InGe2Te3 (Immm), +1.5% biaxial strain in the (001) plane by r²SCAN -> unit-cell edge length a 4.352 Å, unit-cell parameter b 6.097 Å, length of lattice vector c 12.82 Å, calculated density 6.276 g cm⁻³, mean distance to the closest neighbouring atom 3.006 Å, shortest Ge–neighbor distance in the first coordination shell 2.984 Å
CsCdCoH6 (No. 149) by GGA-PBEsol (remark: doubtful) -> reciprocal of the direction-averaged inverse hole effective mass 8.264 m₀
RuCu7 (No. 225) by GGA-PBEsol -> D(E) averaged from about 0.2 eV below to about 0.2 eV above E_F 0.663 states/eV per atom
CuCN (cuprous cyanide) (No. 183), +2.4% equibiaxial strain in (11-20) by SCAN+rVV10 -> effective mass of electrons 0.33 m₀
HfTa2Zn3 (No. 123) by HSEsol -> volume per atom 16.2 Å3/atom
ordered In0.875Al0.125As (No. 38) by r²SCAN -> formation energy per atom -0.41 eV atom⁻¹
VP4 (vanadium tetraphosphide) (No. 15), +1% equibiaxial strain in (100) by PET-MAD-S 1.6 (machine-learned potential) -> E_strain 2.029 meV per atom, average in-plane stress (tensile positive) 2.068 GPa
HfRhNiZn (No. 119) by DFT-LDA -> D(E) averaged from about 0.2 eV below to about 0.2 eV above E_F 0.362 states/eV per atom, average Fermi velocity 5.494 10⁵ m/s
Ga2AlB2Sb5 (No. 160) by PET-MAD-S 1.6 (machine-learned potential) -> incompressibility 63 GPa
ordered Ta0.5Nb0.5W (No. 47), +1.5% equibiaxial strain in (001) by SG4 -> volume per atom 16.7 Å3/atom
In2GaBNP3 (No. 1), +1% equibiaxial strain in (010) by GGA-PBEsol -> calculated lowest direct bandgap 0.233 eV
LiBi2NbO6 (No. 146) by DFT-LDA -> calculated lowest direct bandgap 2.992 eV
Y12AlSn3 (No. 123), shear strain of +3.38% between the [110] and [001] directions by r²SCAN -> mean distance to the closest neighbouring atom 3.361 Å, shortest Y–neighbor distance in the first coordination shell 3.337 Å, longest Y–neighbour distance in the first coordination sphere 3.474 Å
RbSmO2 (No. 166), +1.5% uniaxial strain parallel to [0001] by MACE-MPA-0 (machine-learned potential) -> E_strain 1.404 meV per atom, tension-positive uniaxial stress 1.603 GPa
CoNi5 (No. 123) by r2SCAN-L (remark: doubtful: it includes the strain energy of another functional's geometry) -> formation energy per atom 0.00 eV atom⁻¹
CrNiF6 (No. 148) by WC (remark: doubtful: it includes the strain energy of another functional's geometry) -> formation energy per atom -2.14 eV atom⁻¹
LiAgC2 (No. 187), +3% equibiaxial strain in (0001) by r²SCAN -> calculated lowest direct bandgap 2.539 eV
Al2WO6 (P-31m) by GGA-PBEsol -> effective mass of electrons 1.51 m₀
Ti2RuRh5 (I4/mmm) by GGA-PBEsol -> D(E) averaged from about 0.2 eV below to about 0.2 eV above E_F 1.013 states/eV per atom
C8H10N2O6 (No. 1), at a pressure of 4.5 GPa by HSE06+D3 -> volume per atom 7.6 Å3/atom; vs lab value: C8H10N2O6 (P1) at ambient pressure: volume 9.63 Å³/atom (293 K, diffraction)
Li2Cd2PSb (No. 160) by GGA-PBEsol (remark: without LO-TO splitting) -> top zone-centre optical mode 311 cm^-1
TiIr (No. 221), at a pressure of 8 GPa by v2-sregTM (remark: doubtful) -> average Fermi velocity 2.937 10⁵ m/s
MgPbHg2Te4 (No. 121) by PET-MAD-S 1.6+D3(BJ) (machine-learned potential) -> lowest zone-center optical phonon frequency (negative if imaginary) 21.41 cm^-1
In3Ga5P7Sb (No. 6) by LAK (remark: doubtful: the gap is so narrow that the bands may be inverted) -> reciprocal of the direction-averaged inverse hole effective mass 0.250 m₀
TeAs2 (No. 164), -0.75% uniaxial strain parallel to [1-100] by MACE-MPA-0+D3(BJ) (machine-learned potential) -> volume per atom 24.3 Å3/atom
ordered Hg0.75Zn0.25Te (No. 42) by GGA-PBEsol -> calculated electronic band gap 0.00 eV
VRhAuZn (I-4m2) by DFT-LDA (remark: doubtful: it includes the strain energy of another functional's geometry) -> formation energy per atom -0.21 eV atom⁻¹
MgSc2ZrO6 (No. 146) by GGA-PBEsol -> G_Hill 78.15 GPa, Hill-averaged Young's modulus 203.2 GPa, elastic tensor component C11 301.0 GPa, elastic tensor component C12 146.5 GPa, elastic tensor component C13 103.4 GPa
Ti4CdC2As (No. 187) by GGA-PBEsol -> calculated electronic band gap 0.00 eV
SnPtS2Te2 (No. 44), +2% uniaxial strain parallel to [010] by mBEEF -> D(E) averaged from about 0.4 eV below to about 0.4 eV above E_F 0.179 states/eV per atom
NbCoPtAl (No. 216) by MACE-MPA-0 (machine-learned potential) -> volume per atom 14.7 Å3/atom
Ca4SbBr5 (No. 12) by PBEsol+D3(BJ) -> reciprocal of the direction-averaged inverse hole effective mass 0.547 m₀